Simulation summary

formula; space group; method; result; experiment
C₆H₁₀Cu₂N₂₀; P2₁/c, no. 14; r2SCAN+rVV10; calculated band gap 0.88 eV; -
TlEu(CO3)2; C2/c; r²SCAN; mean electron mass 12.00 m_e; -
In₂EuAs₂; P6₃/mmc, no. 194; r2SCAN+rVV10; net moment 1.40 μB/atom; saturation moment per atom 1.38 μB (single crystal, in a saturating field, 2 K, magnetization isotherm)
Zn₅Cu₆Fe; Cmmm, no. 65; r²SCAN; net moment 0.27 μB/atom; -
Ca3Pd4Bi2; C2/m; r²SCAN; "mean Bader charge (Ca) 1.41 e; mean Bader charge (Pd) -0.84 e; mean Bader charge (Bi) -0.44 e"; -
Hf3ZrAg2; P4mm; r²SCAN; "field gradient Vzz (Zr) -0.47 ×10²¹ V/m²; field gradient's asymmetry (Zr) 0.00; quadrupole coupling size (Zr) 2.01 MHz; highest NQR line (Zr) 0.604 MHz"; -
Mn2Ir5GeB2; P4/mbm; r²SCAN; net moment 0.00 μB/atom; -
Ga₂AuLa₂; C2/m, no. 12; r²SCAN; energy of formation -0.79 eV/atom; -
Mg2Ir5BeB2; P4/mbm; r²SCAN; energy of formation -0.56 eV/atom; -
Cd₃CaBr₈; R3̄m, no. 166; r2SCAN+rVV10; volume 29.6 Å³/atom; -
MgIn3Bi2; I41/amd; r2SCAN+rVV10; band centre from the Fermi level (filled shells, Bi 6p) -2.90 eV; -
potassium hexafluoroiridate(V) (KIrF₆); R3̄, no. 148; r²SCAN; cohesive energy with spin-orbit coupling 3.73 eV/atom; -
Sc2CrFeSi2C; Cm; r²SCAN; energy of formation -0.56 eV/atom; -
VMnO₄; Cmcm, no. 63; r2SCAN+U shifted to the HSE06 gap; "refractive index at long wavelengths 2.24; electronic permittivity 5.01; refractive index at 589 nm 2.34; birefringence at long wavelengths 0.149; birefringence at 589 nm 0.195; onset of direct absorption at 1 per μm 2.74 eV"; -
InAg₃; P6₃/mmc, no. 194; r²SCAN; energy of formation -0.05 eV/atom; -
Pu₂PON; P3m1, no. 156; r²SCAN; volume 16.8 Å³/atom; -